Compound	Space group	Case	Functional	Remark	V/N [Å³ per atom]	experiment
O₈Ru₃W	C2/m	-	PET-OMAD-S (machine-learned potential)	-	10.6	-
KCl (muriate of potash)	-	-	SCAN	-	30.3	volume 30.94 Å³/atom (diffraction)
Al₂In	I4/mmm	at 8 GPa	PET-OMAD-S (machine-learned potential)	-	17.5	-
O₆ReW	P4/mmm	-	PET-MAD-S 1.6 (machine-learned potential)	-	13.4	-
N₂TaW	P3m1	-1.6% biaxial strain in the (0001) plane	DFT-PBEsol	-	12.0	-
defect chalcopyrite mercury selenogallate	-	-	PET-MAD-S 1.6 (machine-learned potential)	-	26.2	-
Co₄GeMg	P-6m2	at 10 GPa	DFT-PBE	-	11.4	-
TaN (tantalum(III) nitride)	P-62m	+1.5% biaxial strain in the (10-10) plane	DFT-PBEsol	-	11.4	unstrained TaN (P-62m): volume 11.34 Å³/atom (diffraction)
CoGe₂Ni	Pmn2₁	-1% biaxial strain in the (001) plane	DFT-PBE	-	13.4	-
AgCl₅Li₄	I4/mmm	-	vdW-DF-cx	-	17.9	-
NiSb₄SnV₁₀	I422	-	DFT-PBE	-	15.9	-
GeTlZn	P6₃mc	-	PW91	-	26.5	-
RbSnI3	Pm-3m	-	PBE+SOC	-	49.7	RbSnI3 (Pnma): volume 41.84 Å³/atom (diffraction)
In4Al2P3Sb3	Cm	-	PET-OMat-S (machine-learned potential)	-	29.0	-
MoNbTe₄	P-6m2	+1.2% biaxial strain in the (0001) plane	rev-vdW-DF2	-	26.3	-
CoNi2Cu2	R3m	-	DFT-PBE	-	11.3	-
AlGaInO₆Sc	R3	-0.75% uniaxial strain along [0001]	DFT-PBEsol	-	10.5	-
BiSbSe₄Sn	R3m	-2% uniaxial strain along [0001]	DFT-r2SCAN	-	27.1	-
NaAlSi	P4/nmm	+1% biaxial strain in the (110) plane	PBE+D3(BJ)	-	20.2	unstrained NaAlSi (P4/nmm): volume 21.03 Å³/atom (diffraction)
ordered Cs₀.₅K₀.₅MnF₃	P4/mmm	-	PBE+U	-	16.2	-
CuPt-ordered InP₀.₅As₀.₅	-	-	PET-OMat-S (machine-learned potential)	-	28.0	-
Ga₂Pt	P4/mmm	-	DFT-PBE	-	18.7	Ga2Pt (Fm-3m): volume 17.21 Å³/atom (diffraction)
CSi₃	R3m	-	DFT (LDA)	-	14.1	-
NbO₄V	Cmmm	-0.5% biaxial strain in the (100) plane	PET-OMat-S (machine-learned potential)	-	11.5	-
AsBaMg	I4/mmm	-	DFT-PBE	-	32.5	-
ordered Ge₁.₅Si₁.₅N₄	Imm2	-	PET-OMat-S (machine-learned potential)	-	9.3	-
ordered Sr₀.₅Ca₀.₅AlO₃	P4/mmm	at 3 GPa	DFT-PBE	-	10.7	-
Se₄TaW	P-3m1	+0.8% uniaxial strain along [1-100]	PBE+D3(BJ)	-	20.7	-
ordered Zr₀.₇₅Ti₀.₂₅Ga₀.₂₅Al₀.₇₅	Pm	-	DFT-PBE	-	18.5	-
Al₄HgMnSe₈	F-43m	-	DFT-PBE	not the ground state	23.2	-
ordered PbSn₂S₀.₅Se₂.₅	Cm	-	SCAN	-	28.0	-
HfWN2	P-6m2	+1.5% biaxial strain in the (0001) plane	DFT-PBEsol	-	10.8	-